We ran PET-OMat-S (machine-learned potential) on Hg2Ga (P-62m, No. 189) and found that its bulk modulus is 27 GPa.
When ordered Ge0.75Si0.25 (Cm, No. 8) is calculated with PBE, the bulk modulus is 67 GPa.
When La2MnFeO6 (Fm-3m, No. 225) is calculated with PET-OMat-S (machine-learned potential), the bulk modulus is 113 GPa.
When Ni4Bi3Sb (P-6m2) is calculated with MACE-MPA-0 (machine-learned potential), the bulk modulus is 92 GPa.
When ordered AlP0.5As0.5 (P-4m2, No. 115) is calculated with PBEsol, the bulk modulus is 79 GPa.
We ran PBEsol on ordered YSc0.5In0.5N2 (Cm, No. 8) and found that its bulk modulus is 175 GPa.
We ran MACE-MPA-0 (machine-learned potential) on Pd3NiGe2Si2 (Pm) and found that its bulk modulus is 129 GPa.
In experiments on ZnO (Fm-3m), the bulk modulus is 202.5 GPa (powder, 300 K, high-pressure X-ray diffraction). When rock-salt ZnO is calculated with PBE (remark: doubtful), the bulk modulus is 166 GPa.
When Co3Ni3Cu2 (Pmm2, No. 25) is calculated with PET-OMat-S (machine-learned potential), the bulk modulus is 182 GPa.
Measurements on Li (Im-3m) find a bulk modulus of 12.13 GPa (cubic, 298 K). When bcc Li is calculated with MEAM (force field), the bulk modulus is 16 GPa.
We ran PET-OMAD-S (machine-learned potential) on NiCu3 (Pm-3m, No. 221) and found that its bulk modulus is 165 GPa.
When Hf4VN3 (P63/mmc, No. 194) is calculated with PET-OMat-S (machine-learned potential), the bulk modulus is 176 GPa.
When InLiO (P4/mmm, No. 123) is calculated with SevenNet-l3i5 (machine-learned potential), the bulk modulus is 85 GPa.
Experiment gives Ag2Te (monoclinic beta-Ag2Te, P21/c) a bulk modulus of 66.48 GPa (powder, 300 K, high-pressure XRD). When Ag2Te (Cmce, No. 64) is calculated with r2SCAN, the bulk modulus is 60 GPa.
We ran PET-OMat-S (machine-learned potential) on NaMnAs (P4/nmm, No. 129) and found that its bulk modulus is 39 GPa.
We ran PBEsol on ordered Mg0.5Cd0.25Zn0.25O (P4/mmm, No. 123) and found that its bulk modulus is 159 GPa.
When GaAl2PAs2 (I-4m2, No. 119) is calculated with GFN1-xTB (tight binding), the bulk modulus is 65 GPa.
When Mg3GaN (Pm-3m) is calculated with PBE, the bulk modulus is 72 GPa.
In the lab, GaSb (F-43m) shows a bulk modulus of 56.1 GPa (4-coordinated). When zinc-blende GaSb is calculated with PBE, the bulk modulus is 46 GPa.
When Pt2AuAg (P2/m, No. 10) is calculated with EAM (force field), the bulk modulus is 209 GPa.
When RuPdSi2 (Pmn21, No. 31) is calculated with MACE-MPA-0 (machine-learned potential), the bulk modulus is 173 GPa.
We ran PBE on SnZnSe2 (R-3m, No. 166) and found that its bulk modulus is 58 GPa.
When ordered In0.5Al0.5P0.25Sb0.75 (R3m, No. 160) is calculated with PET-OMAD-S (machine-learned potential), the bulk modulus is 50 GPa.
When Fe2CoNiB4 (Pm) is calculated with MACE-MPA-0 (machine-learned potential), the bulk modulus is 253 GPa.